Pt7Mn [I4/mmm, No. 139]
functional: DFT (r2SCAN)
net spin moment: 0.0 μ_B/atom

NiPt5As [P4/mmm, No. 123]
functional: HSE12s
net spin moment: 0.0 μ_B/atom

TiHf2S4Se2 [Cm, No. 8], -0.5% equibiaxial strain in (001)
functional: MACE-MPA-0+D3(BJ) (machine-learned potential)
volume per atom: 21 Å³ per atom

Sn4VTe10 [P-3m1, No. 164]
functional: r2SCAN+D3(BJ)
remark: doubtful: it relaxed to a cell whose proportions differ from the given one's by over 8%
enthalpy of formation: -0.2 eV atom⁻¹

IrLi2AgH6 [P-3m1, No. 164]
functional: DFT (r2SCAN)
volume per atom: 11 Å³ per atom

orthorhombic KCNS
functional: HSE06@PBE
theoretical Eg: 5.1 eV

Pb4MgSSe4 [I4/m, No. 87], +1% equibiaxial strain in (001)
functional: hybrid DFT (HSE06)
theoretical Eg: 1.4 eV

CO2 [Pbcn, No. 60]
functional: r2SCAN+D3(BJ)-ATM
volume per atom: 14 Å³ per atom
measured: CO2 (Pa-3): volume = 14.82 Å³/atom (150 K, diffraction)

BiIn5Au2Ni2 [P3m1, No. 156]
functional: HSE12s+SOC
theoretical Eg: 0.0 eV

Sc6P2SbAs3 [Cm, No. 8]
functional: DFT (PBEsol)
density of states within about 0.4 eV of the Fermi energy: 0.196 states/eV per atom

Pb4HgSe5 [R-3m, No. 166]
functional: DFT-LDA
theoretical smallest valence-to-conduction band gap at the same k-point: 0.413 eV

GaZn2AgO4 [Aem2, No. 39]
functional: DFT (PBEsol)
remark: doubtful: it relaxed to a cell whose proportions differ from the given one's by over 8%
energy relative to the I-42m ordering: 32.38 meV/atom

Zn3Se2Te [I-4m2], +3% uniaxial strain along [100]
functional: WC+SOC
electron effective mass: 0.06 m_e

InSc3O [Pm-3m, No. 221], +0.5% uniaxial deformation along [111]
functional: SevenNet-0 (machine-learned potential)
energy relative to the unstrained structure: 0.105 meV/atom
uniaxial stress (tension positive): 0.374 GPa

Ca4Cu8SnGeAs6 [I-42m]
functional: DFT (r2SCAN)
enthalpy of formation: -0.5 eV atom⁻¹

Al2GeS [I-42d], at 2 GPa
functional: DFT (PBEsol)
harmonic mean of the directional hole effective masses: 0.528 m_e
median optical transition energy: 3.658 eV